Computed values

Calculations on BeAu2SiS4 (I222) (carriers: holes, per-atom: 0.1) with DFT (r2SCAN) yield a superconducting temperature with 0.1 holes per atom in r2SCAN of 0.0 K, a superconducting temperature by anisotropic theory with 0.1 holes per atom in r2SCAN of 0.0 K, an electron-phonon coupling λ with 0.1 holes per atom in r2SCAN of 0.14 and a logarithmic mean energy of the phonons that couple with 0.1 holes per atom in r2SCAN of 9.7 meV. With r²SCAN+U, we obtain for CuBe2AlO4 (#164) (temperature: 300) a lattice thermal conductivity in its best direction at 300 K by the Boltzmann equation in r2SCAN+U of 101.75 W/(m K), a mean lattice thermal conductivity with one isotope of each element at 300 K by the Boltzmann equation in r2SCAN+U of 87.23 W/(m K), a share of the heat-carrying phonons' scattering that is by four-phonon collisions at 300 K by the Boltzmann equation in r2SCAN+U of 6.3 %, a free path beyond which half of the heat is carried at 300 K by the Boltzmann equation in r2SCAN+U of 52.7 nm, a lattice thermal conductivity along a at 300 K by the Boltzmann equation in r2SCAN+U of 101.75 W/(m K) and a lattice thermal conductivity along b at 300 K by the Boltzmann equation in r2SCAN+U of 101.75 W/(m K). Calculations on Ba3BiN (P63/mmc) with Boltzmann equation in r²SCAN+rVV10 yield a share of the lattice thermal conductivity that is tunnelling between modes at 300 K by the Boltzmann equation in r2SCAN of 7.85 %, a ratio of the best direction's lattice thermal conductivity to the worst's at 300 K by the Boltzmann equation in r2SCAN of 3.12, a lattice thermal conductivity in its worst direction at 300 K by the Boltzmann equation in r2SCAN of 0.89 W/(m K), a mean width of the phonons, as a share of their frequency, at 300 K by the Boltzmann equation in r2SCAN of 4.23 % and a mean lattice thermal conductivity at 300 K by the Boltzmann equation in r2SCAN of 1.52 W/(m K). With hybrid DFT (HSE06), we obtain for Ag2CuF8 (#14) a calculated band gap of 1.30 eV. Calculations on TlIn7S8 (#160) with r²SCAN+rVV10 yield a volume of 26.5 Å³/atom. Calculations on FeF4 (iron(IV) fluoride) (#15) (temperature: 300) with hybrid DFT (HSE06) yield a share of the heat-carrying phonons' scattering that is by four-phonon collisions at 300 K by the Boltzmann equation in HSE06 of 36.8 % and a free path beyond which half of the heat is carried at 300 K by the Boltzmann equation in HSE06 of 3.1 nm. Calculations on ScV3O9 (#15) with DFT (r2SCAN) yield an electronic permittivity by r2SCAN of 3.78. Calculations on As2Te3 (P21/c) with r²SCAN+rVV10 yield a bulk modulus of 19 GPa. In experiments on As2Te3 (C2/m), the bulk modulus is 24 GPa (powder, high-pressure X-ray diffraction). With Ziman's formula (on r²SCAN's electron-phonon coupling, with PBEsol's spin-orbit correction), we obtain for PtCu6Au (#225) (spin-orbit: if heavy) a rise of the phonon-limited resistivity with temperature at 300 K in r2SCAN, with any correction for spin-orbit coupling of 0.358 % per K. Calculations on Ba2LaNbO6 (#12) with r²SCANh yield a formation energy of -3.31 eV/atom. With Boltzmann equation in r²SCAN, we obtain for Be4SiO3N2 (#119) (temperature: 300, grain: 20) a mean lattice thermal conductivity at 300 K by the Boltzmann equation in r2SCAN of 200.56 W/(m K), a lattice thermal conductivity in its worst direction at 300 K by the Boltzmann equation in r2SCAN of 95.39 W/(m K), a ratio of the best direction's lattice thermal conductivity to the worst's at 300 K by the Boltzmann equation in r2SCAN of 2.65, a mean width of the phonons, as a share of their frequency, at 300 K by the Boltzmann equation in r2SCAN of 0.19 %, a share of the lattice thermal conductivity that is tunnelling between modes at 300 K by the Boltzmann equation in r2SCAN of 0.12 % and a mean lattice thermal conductivity in r2SCAN at 300 K in grains of 20 nm of 37.2 W/(m K). Calculations on La4As3 (I-43d) with r²SCAN+rVV10 yield a formation energy of -1.55 eV/atom. With r²SCAN+rVV10, we obtain for MgBeS2 (#122) (temperature: 300, grain: 20) a lattice thermal conductivity along c at 300 K by the Boltzmann equation in r2SCAN of 21.24 W/(m K). With DFT (r2SCAN), we obtain for the (211) surface of AgZnIn4 (P4/nbm) a surface energy of 0.53 J/m2. Calculations on TaPd2 (#71) with r²SCAN+rVV10 yield a spin polarisation of the current, negative for the minority spin of 0.00 %, a root-mean-square Fermi velocity of 5.72 10⁵ m/s, a lowest plasma frequency of any direction of 3.84 eV, a resistivity times mean free path of 9.4 10⁻¹⁶ Ω m², a resistivity times mean free path, along the best axis of 7.0 10⁻¹⁶ Ω m² and a resistivity times mean free path, along the worst axis of 19.1 10⁻¹⁶ Ω m². With r²SCANh, we obtain for Ti7Ta4O24 (#47) a calculated band gap of 2.94 eV. With DFT (r2SCAN), we obtain for LiNbO3-type ZnGeO3 (R3c) a volume of 9.5 Å³/atom. With DFT (r2SCAN), we obtain for In3GeO6 (#206) a shear modulus of 60 GPa and a Young's modulus of 159 GPa. With r²SCAN+D4, we obtain for 2H-MoSe2 (P63/mmc) (temperature: 300) a lattice thermal conductivity along c at 300 K by the Boltzmann equation in r2SCAN of 2.37 W/(m K) and a rise in the lattice thermal conductivity in r2SCAN with dispersion forces at 300 K with one isotope of each element of 7.8 %. When MoSe2 (P63/mmc) is measured, the thermal conductivity is 2.5 W/(m K) (along c, 295 K, time-domain thermoreflectance). With DFT (r2SCAN), we obtain for PbSb (#194) a shear modulus of 15 GPa and a Young's modulus of 40.6 GPa. With r²SCAN+rVV10, we obtain for GeTe (germanium(II) telluride) (#166) a volume of 28.5 Å³/atom. When GeTe (Fm-3m) is measured, the volume is 26.81 Å³/atom (diffraction). Calculations on K12WO6 (P21/c) with DFT (r2SCAN) yield a density of 1.91 g/cm³, an energy above competing phases of 41 meV/atom, a cohesive energy of 3.12 eV/atom and a states at Fermi level of 0.28 per eV per atom. Calculations on MnFeB (#12) (double counting: fixed, bands: r2scan, kelvin: 600) with r²SCAN+DMFT at 600 K with a fixed double counting yield a resistivity's change with a tenth of the assumed scattering rate of 21 %, a paramagnet's power factor at 600 K by DMFT of 0.0 μW/(cm K²) and a paramagnet's electronic thermal conductivity at 600 K by DMFT of 17.8 W/(m K). With DFT (r2SCAN), we obtain for AgBe3AlO5 (#160) a volume of 8.4 Å³/atom.